1. ordered Si0.5Ge2.5N4 (Pm), +0.5% isotropic strain within the (001) plane: HSE06@PBE calculated minimum vertical band gap 4.067 eV
2. InGa3S4 (P3m1), -1.5% uniaxial strain along [1-100]: PBE+D3(BJ) calculated minimum vertical band gap 1.325 eV
3. Cd2GeSiO6 (R3), +1.6% uniaxial strain along [0001]: HSE06 calculated minimum vertical band gap 3.777 eV
4. IrCoCl6, two-dimensional structure, in-plane strain: +2.25%, biaxial: HSE03 calculated minimum vertical band gap 2.134 eV
5. alpha-cristobalite silica, uniaxial [110] strain of +2%: PBE0@PBE calculated minimum vertical band gap 7.979 eV [observed: unstrained SiO2 (P42/mnm): optical gap 8.75 eV (single crystal, 290 K, optical absorption threshold)]
6. InBAsP (Pmn21): HSE06@PBE calculated minimum vertical band gap 0.821 eV
7. cubic PZO, optimized from Pm-3m input geometry: HSE06@PBE calculated minimum vertical band gap 3.498 eV
8. SnHfO4 (P21/c): HSE06@PBE calculated minimum vertical band gap 4.396 eV
9. rutile SnO2 (P42/mnm): GW (G₀W₀@PBEsol) calculated minimum vertical band gap 2.032 eV [observed: band gap 3.54 eV (tetragonal, 300 K)]
10. ordered W0.5Mo0.5O3, two-dimensional structure, in-plane strain: -2%, biaxial: HSE06 calculated minimum vertical band gap 3.167 eV
11. Ga2AlSb3 (I-4m2): revPBE (remark: doubtful: the gap is so narrow that the bands may be crossed or inverted) calculated minimum vertical band gap 0.104 eV
12. TaBiSr2O6 (Pmm2): r2SCANh calculated minimum vertical band gap 3.195 eV
13. Sb2ScAlO6 (Pmm2), on the lattice of Sb2TiAlO6: rev-vdW-DF2 calculated minimum vertical band gap 1.139 eV
14. cubic perovskite BiAlO3 (Pm-3m), at 4 GPa: r2SCAN+D3(BJ) calculated minimum vertical band gap 2.409 eV
15. CuAu-I-type GaAs0.5Sb0.5: r2SCAN calculated minimum vertical band gap 0.232 eV [observed: GaAs0.5Sb0.5 (alloy, F-43m): band gap 0.81 eV]
16. ordered Sn0.5Si0.5O2 (P321): PBE calculated minimum vertical band gap 2.230 eV